* rock salt strontium monoselenide: r2SCAN+D3 elastic stiffness c33 111 GPa, elastic stiffness c44 23.1 GPa, elastic stiffness c66 23.1 GPa
* hexagonal tantalum disilicide: PBE0 magnetic moment per atom 0.0 μB/atom
* vacancy-ordered double perovskite cesium hexabromostannate(IV) (space group Fm-3m, no. 225): r2SCANh lattice parameter a 10.974 Å; vs expt.: a = 10.8 Å
* RbSn2Br5 (space group I4/mcm, no. 140): PBE0 cell volume per atom 35 Å3/atom
* orthorhombic strontium metaplumbate: r2SCAN0 calculated minimum vertical gap between the valence and conduction bands 2.31 eV; vs expt.: band gap = 1.76 eV (optical)
* Ag4V2O7 (silver pyrovanadate) (space group Pbca, no. 61), at the r²SCAN equilibrium geometry: hybrid DFT (HSE06) calculated Eg 2.7 eV
* chalcopyrite copper thiogallate (space group I-42d, no. 122): r2SCANh calculated minimum vertical gap between the valence and conduction bands 2.03 eV; vs expt.: band gap = 2.4 eV (chalcopyrite)
* Li2In2SiSe6 (space group Cc, no. 9), lattice parameters and atomic positions from r2SCAN+rVV10: PBE0 calculated Eg 3.1 eV; vs expt.: band gap = 2.54 eV (powder)
* Ag7PbP3S12 (space group P21/c): B3LYP (remark: it relaxed far from the starting structure) lattice parameter a 11.175 Å, unit-cell parameter b 10.472 Å, cell parameter along the c axis 22.582 Å, β 119.89 deg
* Nb3Br8 (triniobium octabromide) (space group R-3m, no. 166): r2SCAN+D4 (remark: without LO-TO splitting) top zone-centre optical mode 306 cm-1; vs expt.: highest zone-centre phonon = 310 cm⁻¹ (300 K, polarized Raman scattering)
* alpha-hexaboron monoxide: HSE06+D3 formation energy from the elements -0.7 eV/atom
* rock salt lanthanum monotelluride: HSE06+D3 elastic stiffness c33 187 GPa, elastic stiffness c44 7.3 GPa, elastic stiffness c66 7.3 GPa
* In2Te3 (indium sesquitelluride) (space group Imm2, no. 44): RPBE formation energy from the elements -0.3 eV/atom; vs expt.: In2Te3 (ZnS type, F-43m): formation enthalpy = -199 kJ/mol (298 K)
* Ca3Ga3TaSi2O14 (calcium tantalum gallium silicate) (space group P321, no. 150): LAK formation energy from the elements -2.9 eV/atom
* Li2PbGeS4 (space group I-42m): hybrid DFT (HSE06) calculated Eg 3.1 eV; vs expt.: band gap = 2.41 eV
* monoclinic KClO3 (space group P21/m): vdW-DF-cx formation energy from the elements -0.8 eV/atom; vs expt.: formation enthalpy = -397.73 kJ/mol (298.15 K)